Computed values

At the PET-MAD-S 1.6 (machine-learned potential) level, hexagonal Ti2Se (P6_3/mmc, #194) shows a volume of 17.4 Å³ per atom. In experiments on Ti2Se (Pnnm), the volume is 16.46 Å³/atom (diffraction). According to PET-OMat-S (machine-learned potential), orthorhombic LaGaAsBi (C222_1, #20) (external pressure of 1.5 GPa) has a volume of 26.4 Å³ per atom. According to MACE-MPA-0 (machine-learned potential), KRhGeS4 (Imma) has a volume of 22.0 Å³ per atom. According to HSEsol, orthorhombic Pd3Rh (Pmmn, #59) (remark: doubtful) has a volume of 14.3 Å³ per atom. According to BEEF-vdW, orthorhombic ordered Ba0.5Ca0.5Mg2P2 (Cmmm, #65) has a volume of 23.1 Å³ per atom. According to r²SCAN, rhombohedral Ga13C2 (R-3m, #166) has a volume of 19.4 Å³ per atom. At the LDA level, orthorhombic PH3 (Ama2, #40) (remark: doubtful: it relaxed to a cell whose proportions differ from the given one's by over 8%) shows a volume of 11.1 Å³ per atom. At the r²SCAN level, orthorhombic Pd2EuSrAs2 (Imm2, #44) shows a volume of 22.9 Å³ per atom. According to GGA-PBEsol, tetragonal UGeTe (I4/mmm, #139) has a volume of 23.2 Å³ per atom. In the lab, it shows a volume of 24.73 Å³/atom (diffraction). According to GGA-PBEsol, trigonal PtFeBaO6 (P-31c, #163) has a volume of 14.1 Å³ per atom. According to HSE, monoclinic ZnCd5S2Te4 (Cm, #8) ((001)-plane biaxial strain: -1.5%) has a volume of 30.1 Å³ per atom. At the r²SCAN level, orthorhombic ordered LaCuAl0.5Ga2.5 (Amm2, #38) shows a volume of 19.2 Å³ per atom. According to GGA-PBEsol, orthorhombic MoLiPO (Pmma, #51) has a volume of 14.1 Å³ per atom. According to r²SCAN, rhombohedral Fe3VTa2 (R-3m, #166) (remark: doubtful) has a volume of 13.8 Å³ per atom. According to GGA-PBEsol, tetragonal Pd2YGe2 (P4/nmm, #129) has a volume of 17.9 Å³ per atom. According to vdW-DF-C09, orthorhombic C5H5Br2N (Pca2_1, #29) (external pressure of 4.5 GPa) has a volume of 10.6 Å³ per atom. Measurements on C5H5Br2N (Pca21) at ambient pressure find a volume of 13.59 Å³/atom (293 K, diffraction). At the r²SCAN+D3(BJ) level, triclinic C4H4N2O3 (P-1, #2) (external pressure of 3 GPa) shows a volume of 7.9 Å³ per atom. Experimentally, C4H4N2O3 (P-1) at ambient pressure has a volume of 9.08 Å³/atom (150 K, diffraction). At the r²SCAN+D3(BJ) level, triclinic C9H8BrNS (P-1, #2) (external pressure of 0.5 GPa) (remark: doubtful: the cells may differ in a second way, such as a distortion that only some of them made, so their differences needn't come from the stated change) shows a volume of 10.4 Å³ per atom. At the PET-OMat-S (machine-learned potential) level, orthorhombic TaHf3SiGe (Ama2, #40) shows a volume of 18.4 Å³ per atom. According to SCAN, orthorhombic AgKO2 (Pmmm, #47) has a volume of 15.5 Å³ per atom. At the r²SCAN level, Mn3Ge (Pm-3n) (remark: doubtful) shows a volume of 15.0 Å³ per atom. According to r²SCAN+D3(BJ), tetragonal Ti2SiAsTe2 (P-4m2, #115) has a volume of 20.7 Å³ per atom. At the r²SCAN level, orthorhombic Pd3ZrSi5 (Imm2, #44) shows a volume of 17.0 Å³ per atom. At the PET-OMat-S (machine-learned potential) level, hexagonal TiO2 (P6_3/mmc, #194) shows a volume of 24.8 Å³ per atom. Experimentally, TiO2 (P42/mnm) has a volume of 10.41 Å³/atom (diffraction). At the r²SCAN-L level, cubic Cr2Ti (Fd-3m, #227) (external pressure of 4 GPa) shows a volume of 12.9 Å³ per atom. In the lab, Cr2Ti (P63/mmc) at ambient pressure shows a volume of 14.05 Å³/atom (diffraction). At the GGA-PBEsol level, cubic ordered Mg2Si0.5Ge0.5O4 (F-43m, #216) ((001)-plane biaxial strain: +1.5%) shows a volume of 9.9 Å³ per atom. According to HSE, triclinic Ga2HgSSe3 (P1, #1) has a volume of 25.5 Å³ per atom. According to PET-OMAD-S (machine-learned potential), Ba4Hf3O10 (I4/mmm) (-3% uniaxial strain along [001]) has a volume of 14.9 Å³ per atom. At the PBEsol+D3 level, SrCu2S2 (I4/mmm) shows a volume of 16.8 Å³ per atom. At the r²SCAN level, orthorhombic AlIn4N2Sb3 (Imm2, #44) shows a volume of 24.6 Å³ per atom. According to PET-OMat-S (machine-learned potential), monoclinic Ni4Pt5 (C2/m, #12) has a volume of 13.6 Å³ per atom. At the GGA-PBEsol level, tetragonal In2Cu2Rh4BC (I4/mmm, #139) shows a volume of 13.2 Å³ per atom.